| compound | space group | system | functional | remark | result | measured |
|---|---|---|---|---|---|---|
| inverse perovskite Ba3PbO | No. 221 | - | N12 | - | calculated band gap 0.00 eV | - |
| beta-MnO2 | No. 136 | - | r²SCAN | - | density of states within about 0.4 eV of the Fermi energy 0.042 states/eV per atom; highest spin magnetic moment among all atomic sites 2.397 μ_B | ordered moment 2.34 μB (for Mn) |
| Zr2Ru3PdSi3(110) | No. 38 | 7.1-Å-thick slab | WC | - | density of states within about 0.2 eV of the Fermi energy 0.687 states/eV per atom | - |
| Sc9Al3O2 | P-3m1 | Co substituting for Al (site 1 of 2), 16.7% Co | AM05 | - | density of states within about 0.4 eV of the Fermi energy 0.829 states/eV per atom; near-EF spin polarization -1.15 %; net magnetic moment of the simulation cell (spin only) 0.426 μ_B; highest spin magnetic moment among all atomic sites 0.788 μ_B | - |
| Lu2S2Te(010) | No. 71 | 10.4-Å-thick slab | HISS | doubtful: it includes the strain energy of another functional's geometry | E_surf 0.43 J/m2 | - |
| Mg6Pd5Sn | No. 12 | - | OFR2 | - | density of states within about 0.4 eV of the Fermi energy 0.354 states/eV per atom | - |
| Sr2VInAl2S8 | No. 111 | - | TASK | - | total magnetic moment per atom 0.14 Bohr magnetons per atom | - |
| W2Si3C5 | No. 44 | - | GGA-PBEsol | - | formation energy per atom 0.35 eV/atom | - |